First-principles data

HSE06 run on Ni5GeSn [P4/mmm] finished: minimum optical phonon frequency ω_min at the Γ point (imaginary modes negative) = 114.3 cm⁻¹
r2SCAN run on orthorhombic Fe3Ga [Immm], +2% uniaxial strain along [010] finished: theoretical band gap = 0.00 eV
PBEsol run on hexagonal TaRu7 [P-6m2] finished: theoretical band gap = 0.00 eV
HSE06 run on BaPtAl2 [R-3m] finished: density of states within about 0.2 eV of the Fermi energy = 0.628 states/eV per atom, ⟨v_F⟩ = 5.009 10⁵ m/s
PBEsol run on monoclinic Ba3MoO6 [C2/m] (remark: without LO-TO splitting) finished: maximum zone-center phonon frequency (no LO-TO splitting) = 747 cm⁻¹
HISS run on tetragonal ordered Sn0.5Ge0.5Se2 [P-42c] finished: electron band mass = 0.21 mₑ
PBEsol run on monoclinic Bi5SbAs3Se3 [Cm] finished: cell volume per atom = 26.4 Å3/atom
sX-LDA run on monoclinic YNbS4 [P2/c], on the lattice of LaNbS4 finished: theoretical direct band gap = 1.461 eV
PBEsol+D3(BJ) run on In4AlGaAs4Sb2 [P1] finished: theoretical band gap = 0.00 eV
PBEsol run on rhombohedral HgSiF6 [R-3] (remark: without LO-TO splitting) finished: maximum zone-center phonon frequency (no LO-TO splitting) = 673 cm⁻¹
MACE-MPA-0 (machine-learned potential) run on rhombohedral Al3B2P4Sb [R3m] finished: formation energy per atom = -0.09 eV per atom
PET-OMAD-S (machine-learned potential) run on ScGe2 [Cmcm], +3.6% uniaxial strain along [001], other dimensions held finished: minimum optical phonon frequency ω_min at the Γ point (imaginary modes negative) = 74.47 cm⁻¹
PET-OMAD-S (machine-learned potential) run on CO2 [P43212] finished: elastic tensor component C44 = 198.0 GPa, Poisson's ratio (Hill) = 0.108, polycrystalline longitudinal sound velocity = 9.947 km/s, transverse elastic wave velocity in the polycrystal = 6.592 km/s, θ_D from the mean sound velocity = 1096 K [measured: CO2 (Pa-3): Poisson's ratio 0.26 (80 K), longitudinal speed of sound 2.9 km/s (80 K, sound velocity measurement by Yamashita and Kato), transverse speed of sound 1.65 km/s (80 K, sound velocity measurement by Yamashita and Kato); CO2 (solid, Pa-3): Debye temperature 140 K (calorimetric, from low-temperature heat capacity)]
r2SCAN run on triclinic Ba4Cd [P-1] finished: density of states within about 0.4 eV of the Fermi energy = 1.207 states/eV per atom, largest normal-mode wavenumber at the simulation cell's Brillouin-zone center = 86.70 cm⁻¹
r2SCAN run on tetragonal Sr2AlNbO6 [P4/mmm] finished: formation energy per atom = -3.29 eV per atom
LDA run on tetragonal WMn2Pt [P4/mmm], -0.8% uniaxial strain along [110] finished: magnetic moment = 0.34 μ_B/atom
r2SCAN run on tetragonal Ta5Rh [P4/mmm], +2% biaxial strain in the (001) plane (remark: without LO-TO splitting) finished: maximum zone-center phonon frequency (no LO-TO splitting) = 186 cm⁻¹
r2SCAN run on rhombohedral In5Al2As4Sb3 [R3m] finished: theoretical band gap = 0.00 eV
r2SCAN run on tetragonal Cu2O [P4_32_12] finished: ΔE (vs. Pn-3m phase) = 143.4 meV/atom, density of states within about 0.4 eV of the Fermi energy = 0.045 states/eV per atom
HSE06 run on monoclinic InGeBi [Cm] finished: theoretical band gap = 0.00 eV
r2SCAN run on monoclinic BeZn4Se4Te [Cm] finished: minimum optical phonon frequency ω_min at the Γ point (imaginary modes negative) = 53.86 cm⁻¹, average ε_∞ = 6.587, orientationally averaged refractive index in the long-wavelength limit = 2.567
TM run on monoclinic AgZnAlTe3 [Cm] finished: electron band mass = 0.12 mₑ
r2SCAN run on tetragonal LaYAgMg [P4mm] finished: ρ_0λ within the basal plane = 18.99 10⁻¹⁶ Ω m², ρλ along the c-axis = 28.93 10⁻¹⁶ Ω m²
PET-OMat-S (machine-learned potential) run on tetragonal Ti4TaCo3 [P4/mmm] finished: formation energy per atom = -0.29 eV per atom
r2SCAN run on SrMg5Sb4 [P-3m1] finished: theoretical band gap = 0.79 eV
PBEsol run on tetragonal Sr2Mn2OTe2F2 [I4/mmm], -1% uniaxial strain along [110] finished: cell volume per atom = 19.1 Å3/atom
HSE06 run on VMnGa [I4mm], +0.75% uniaxial strain along [001] finished: theoretical band gap = 0.00 eV
EAM (force field) run on rhombohedral CoPt3Al4 [R3], at 1.5 GPa finished: minimum optical phonon frequency ω_min at the Γ point (imaginary modes negative) = 54.51 cm⁻¹
HSE06 run on orthorhombic CaAg3Zn2 [Cmmm] finished: minimum optical phonon frequency ω_min at the Γ point (imaginary modes negative) = 58.86 cm⁻¹
HSE06 run on KCdSbBrCl5 [P1] finished: theoretical band gap = 4.18 eV
r²SCAN+rVV10 run on triclinic SnPb2O4 [P1], +4.5% biaxial strain in the (001) plane, other dimensions held finished: theoretical direct band gap = 2.150 eV
PET-OMat-S+D3(BJ) (machine-learned potential) run on Al3NAs2 [I-4m2], at 12 GPa finished: cell volume per atom = 15.9 Å3/atom